First-principles data

Compound & Symmetry & System & Method & Calculated band gap [eV] & experiment \\
\hline
Zr$_2$N$_2$O & No. 8 & - & GGA-PBE & 1.68 & - \\
BaSrCd$_2$As$_4$O$_{14}$ & No. 1 & - & LDA & 2.45 & - \\
diamond (C) & - & (110) face, 5.0 Å film, hydrogen-capped & HSE06@PBE & 3.17 & C (diamond, Fd-3m): band gap 5.47 eV (undoped) \\
(11$\bar{2}$0)-oriented LuF$_3$ surface & No. 164 & 3.9 Å film & HSE & 9.56 & - \\
defect chalcopyrite CdGa2Se4 & I-4 & - & HSE06@PBE & 2.27 & band gap 2.43 eV (single crystal, photoelectric measurements) \\
Se$_2$S & No. 5 & - & HSE06@PBE & 1.55 & - \\
anti-PbCl2-type Cs$_2$Se & - & - & HSE06@PBE & 2.76 & - \\
Li2CuGe & F-43m & (110) surface, 8.5 Å film & rSCAN & 0.00 & - \\
BaSrTi$_2$O$_6$ & No. 225 & - & GGA-PBE & 1.79 & BaSrTi2O6 (alloy, Pm-3m): band gap 3.46 eV (film, optical absorption edge) \\
TiSi2 & - & (001) film, about 9 Å thick, with Hf for the outermost Ti & PW91 & 0.00 & - \\
V$_2$WO$_8$ & No. 3 & - & HSE & 2.18 & - \\
BaSrCuO$_3$ & No. 12 & - & GGA-PBE & 0.00 & - \\
ZnSnSb$_2$ & - & slab cut parallel to the (110) plane, about 9 Å thick, with P for the outermost Sb & GGA-PBE & 0.28 & - \\
rocksalt TiN & No. 225 & - & rev-vdW-DF2 & 0.00 & band gap 0 eV (rock-salt (B1), a metal, no gap) \\
HfSn2SSe5 & Cm & sheet, 2 layers & HSE06@PBE & 0.92 & - \\
zincblende Si$_{0.5}$Ge$_{0.5}$ & No. 216 & - & SCAN & 0.79 & Si0.5Ge0.5 (alloy, amorphous): optical gap 1.45 eV (film, hydrogenated a-Si,Ge:H, about 50 at.% Ge, glow discharge, Tauc plot) \\